Formula  Space group  System  Theory  Remark  Result  experiment
AlBP2  P3m1, No. 156  -  PET-MAD-S 1.6+D3(BJ) (machine-learned potential)  -  lowest Γ-point phonon frequency excluding acoustic modes (imaginary reported as negative) 137.8 1/cm; directionally averaged lattice thermal conductivity κL at 300 K 68.97 W m⁻¹ K⁻¹; κL (⊥ c, 300 K) 70.21 W m⁻¹ K⁻¹; phonon thermal conductivity along the c-axis at 300 K 66.49 W m⁻¹ K⁻¹; average κL at 300 K (isotopically pure) 70.02 W m⁻¹ K⁻¹  -
γ-titanium monoaluminide  -  -  PET-OMAD-S (machine-learned potential)  -  V/N 15.8 Å3/atom  -
AlN2Sc  R3m, No. 160  +1% uniaxial strain parallel to [1-100]  SevenNet-0+D3(BJ) (machine-learned potential)  -  V/N 12.3 Å3/atom  -
c-boron nitride  -  -  r2SCAN  -  directional harmonic mean hole mass ⟨1/mh*⟩⁻¹ 0.502 m₀  -
B2 nickel monoaluminide  -  -  SCAN  -  V/N 11.6 Å3/atom  volume 11.96 Å³/atom (diffraction)
2H-SiC  P63mc  started as wurtzite  PBEsol  without LO-TO splitting  highest Γ-point phonon frequency 826 1/cm  SiC (3-layer polytype, F-43m): highest zone-centre phonon 795 cm⁻¹ (Raman)
Ag2Na  Fd-3m, No. 227  under biaxial strain of +1.5% in the (001) plane, other dimensions fixed  MACE-MPA-0 (machine-learned potential)  -  strain energy 2.650 meV per atom; average in-plane stress (σxx + σyy)/2 (tensile > 0) 1.244 GPa  -
H-phase CSTi2  -  (0001) biaxial strain, ε = -1%  r2SCAN  -  near-Fermi-level density of states (DOS, window half-width ≈ 0.2 eV) 0.241 states/eV per atom; strain energy 3.078 meV per atom; average in-plane stress (σxx + σyy)/2 (tensile > 0) -4.077 GPa  -